* Lu2Cu2O5 (No. 12): GGA-PBEsol formation energy -2.16 eV per atom
* Sn3Ge3Se3STe2 (No. 8): r²SCAN (remark: doubtful: it includes the strain energy of another functional's geometry) formation energy -0.21 eV per atom
* AlIn4P2Sb3 (No. 8): GGA-PBEsol formation energy -0.12 eV per atom
* Mo5S7SeTe2 (No. 8): rVV10 formation energy -0.76 eV per atom
* TaSiTe (P4/nmm): HSE06+D3(BJ) (remark: doubtful: it includes the strain energy of another functional's geometry) formation energy -0.50 eV per atom
* Y3ScGa2Se6 (No. 8): MACE-MPA-0 (machine-learned potential) formation energy -1.33 eV per atom
* In2SiS3 (No. 2): PET-MAD-S 1.6 (machine-learned potential) (remark: doubtful: it includes the strain energy of another functional's geometry) formation energy -0.60 eV per atom
* GaSb (gallium(III) antimonide) (No. 166): PET-MAD-S 1.6 (machine-learned potential) formation energy -0.15 eV per atom [observed: GaSb (F-43m): formation enthalpy -41.9 kJ/mol]
* Ru5Ni3 (C2/m): GGA-PBEsol formation energy 0.16 eV per atom
* B27-titanium monoboride: GGA-PBEsol formation energy -0.89 eV per atom [observed: formation enthalpy -38.3 kcal/mol (298 K, high-temperature equilibrium)]
* BiScTe3 (No. 160): r²SCAN (remark: doubtful: it includes the strain energy of another functional's geometry) formation energy -0.40 eV per atom
* Sc4Ni8Pt8ZnAu3 (Fmm2): GGA-PBEsol formation energy -0.58 eV per atom
* Ta2Co5NiAl4 (No. 139): GGA-PBEsol formation energy -0.50 eV per atom
* TiSnSe2Te2 (No. 10), two-dimensional structure, 1 monolayer: rVV10 formation energy -0.38 eV per atom
* LaIrPtSi2 (No. 129): mBEEF (remark: doubtful: it includes the strain energy of another functional's geometry) formation energy -1.14 eV per atom
* NdScO3 (neodymium scandium oxide) (No. 62): r²SCAN (remark: doubtful: it includes the strain energy of another functional's geometry) formation energy -3.84 eV per atom
* Y3Pd3ZnCd2 (No. 38): GGA-PBEsol formation energy -0.72 eV per atom
* Zr12C6As2PSe3 (No. 189): BEEF-vdW (remark: doubtful: it includes the strain energy of another functional's geometry) formation energy -1.13 eV per atom
* CsH2AsO4 (caesium dihydrogen arsenate) (No. 43): r²SCAN formation energy -1.49 eV per atom
* MnNiSn (No. 194): TM (remark: doubtful: it includes the strain energy of another functional's geometry) formation energy -0.20 eV per atom
* PtSSe (No. 12), two-dimensional structure, 1 monolayer: BEEF-vdW (remark: doubtful: it includes the strain energy of another functional's geometry) formation energy -0.28 eV per atom
* BaNi2Si (No. 59): TM (remark: doubtful: it includes the strain energy of another functional's geometry) formation energy -0.44 eV per atom
* HfZr3S8 (No. 10), two-dimensional structure, 1 monolayer: MACE-MPA-0+D3(BJ) (machine-learned potential) formation energy -1.55 eV per atom
* Zr2MoSi6 (No. 21): r²SCAN formation energy -0.46 eV per atom